Computed values

crystal; space group; case; functional; remark; calculated band gap [eV]; expt.
GaBP2; R3m, No. 160; uniaxial [11-20] strain of +3%; GGA-PBEsol; doubtful: the gap is so narrow that the bands may be crossed or inverted; 0.12; -
cubic BAs; F-43m, No. 216; -; HSEsol; -; 1.79; band gap = 1.82 eV (zincblende)
HfZr2C3; I4/mmm, No. 139; at the lattice parameters of Zr2TaC3; GGA-PBEsol; -; 0.00; -
half-Heusler FeNbSb; -; -; HSE; -; 1.22; band gap = 0.51 eV (at an unstated temperature, from high-temperature transport measurements)
Na3KH4; Pm-3m, No. 221; -; r²SCAN; -; 3.49; -
ZnSiN2; R3m, No. 160; -4.5% biaxial (0001) strain at constant perpendicular cell length; HSE06@PBE; -; 2.14; -
rocksalt KBr; -; -; r²SCAN; -; 5.08; band gap = 7.4 eV (rock salt, mostly low-temperature values)
rock-salt CaO; Fm-3m; -; PBE0@PBE; -; 6.36; band gap = 7.0 eV
Rb; Im-3m, No. 229; +2.4% biaxial (111) strain at constant perpendicular cell length; GGA-PBEsol; -; 0.00; unstrained Rb (Im-3m): band gap = 0 eV (a metal, no gap)
tetragonal BaO2; I4/mmm; at 2.5 GPa; PBE+D3(BJ); -; 2.18; -
CaPd2Ge2; I4/mmm; -; DFT-LDA; -; 0.00; band gap = 0 eV (a metal, no gap)
AlBN2; P3m1, No. 156; -; GGA-PBE; -; 4.31; -